Compound	Symmetry	Case	observed	Theory	Remark	Volume [Å³/atom]
orthorhombic InB7N8	Pmm2, #25	-	-	PBE+D3(BJ)	-	10.3
YInGa2N4	Cm	-	-	PBE	-	12.3
LiNbS3	R3c	-	-	PBE	-	19.7
Cd4SSe3	P3m1	-	-	Stillinger-Weber (force field)	-	26.9
rhombohedral BiFeO3	R3c	-1% uniaxial strain along [11-20]	unstrained BiFeO3 (R3c): volume = 12.47 Å³/atom (295 K, diffraction)	PBE	not the ground state	12.4
orthorhombic TiMo2NbSi4	Pmm2, #25	-	-	PBEsol	-	14.7
trigonal Zn8S7Se	P3m1, #156	-0.75% biaxial strain in the (0001) plane	-	PBE	-	20.3
rhombohedral HgMnSe2	R3m, #160	-	-	PBE	doubtful	28.1
rhombohedral AuScSTe	R3m, #160	-	-	PBE+D3(BJ)	-	26.0
CsCl-type RhIn	Pm-3m	-	volume = 16.32 Å³/atom (diffraction)	PBE	-	17.0
tetragonal NaH2N	I-4, #82	at 2 GPa	NaH2N (Fddd) at ambient pressure: volume = 11.79 Å³/atom (diffraction)	r2SCAN	-	10.9
orthorhombic Fe2Co3Au3	Pmmm, #47	-	-	MACE-MPA-0 (machine-learned potential)	-	14.0
orthorhombic MgCd3S4	Amm2, #38	-	-	r2SCAN	-	24.7
tetragonal VFe5Co4	P4/mmm, #123	-	-	PBEsol	doubtful	11.0
monoclinic ZrSnSe4	C2/m, #12	-1% uniaxial strain along [001]	-	r2SCAN+D3(BJ)	-	26.0
hexagonal VW2N3	P-6m2, #187	-	-	PBEsol	-	9.6
rhombohedral Hf2PtNiSn2	R3m, #160	+0.75% biaxial strain in the (0001) plane	-	PBEsol	-	19.8
tetragonal hafnium oxide (HfO2)	P4_2/nmc, #137	+3% uniaxial strain along [100]	unstrained HfO2 (P21/c): volume = 11.53 Å³/atom (diffraction)	PBE	-	11.5
rhombohedral LuGaN2	R-3m, #166	-	-	PBEsol	-	11.2
cinnabar-type mercury telluride	-	at 0.5 GPa	HgTe (F-43m) at ambient pressure: volume = 34.01 Å³/atom (diffraction)	r2SCAN	-	31.8
orthorhombic BaHfPt2	Amm2, #38	-	-	LDA	-	24.5
cubic Li6AsO5Cl	F-43m, #216	-	-	PBEsol	-	11.4
HfTi5C3N3	Cm	+1.2% biaxial strain in the (100) plane	-	GFN1-xTB (tight binding)	-	10.0
cubic NiCd3	Pm-3m, #221	-	-	r2SCAN	-	17.5
indium antimonide-I	-	+2% uniaxial strain along [001]	unstrained InSb (F-43m): volume = 33.98 Å³/atom (diffraction)	PBE+D3(BJ)	-	35.2
rhombohedral AuIn2	R3m, #160	-	AuIn2 (Fm-3m): volume = 22.91 Å³/atom (diffraction)	PBE	-	25.2
cubic NbTaMo2	Fm-3m, #225	-3% biaxial strain in the (001) plane	-	PBEsol	-	15.7
PbSnGe2	R3m	-	-	PBE	-	31.7
trigonal Ag3Bi2PS6	P-3m1, #164	-	-	PBEsol	-	20.0
TiTaW2N4	P2/m	at 2.5 GPa	-	r2SCAN	-	10.1
Ti2NbN3	P-3m1	+1.6% biaxial strain in the (0001) plane	-	PET-OMat-S (machine-learned potential)	-	10.2
tetragonal Sn3PbSe2Te2	I4/mmm, #139	-	-	MACE-MPA-0 (machine-learned potential)	-	31.0